Computed values

monoclinic LiSr$_3$AlSb$_2$Se$_2$ (P2/m) by r2SCANh -> calculated bandgap 1.32 eV
trigonal Ba$_6$SrNi$_2$W$_3$O$_{18}$ (P$\bar{3}$m1) by DFT-HSE06 -> calculated bandgap 4.40 eV
rhombohedral Li$_3$Y$_7$Ge$_2$S$_8$ (R3m) by DFT-HSE06 -> calculated bandgap 0.00 eV
α-PbO2-type germanium(IV) oxide by G0W0 with spin-orbit coupling -> calculated bandgap 4.51 eV [experimental value: GeO2 (amorphous): optical gap 5.6 eV (absorption edge, fused glass)]
antiferrodistortive strontium titanium trioxide by DFT-HSE06 -> calculated bandgap 3.39 eV [experimental value: band gap 3.26 eV (perovskite, single crystal, 3 K, optical absorption)]
trigonal MoAs$_2$Te$_2$ (P3m1) by G0W0 with spin-orbit coupling -> calculated bandgap 0.92 eV
CeMn₇Pt₂₄ (Pm3̄m, #221) by DFT-r2SCAN -> calculated bandgap 0.00 eV
cubic Ru$_3$Sn$_4$Sb$_3$ (Im$\bar{3}$m) by DFT-r2SCAN -> calculated bandgap 0.00 eV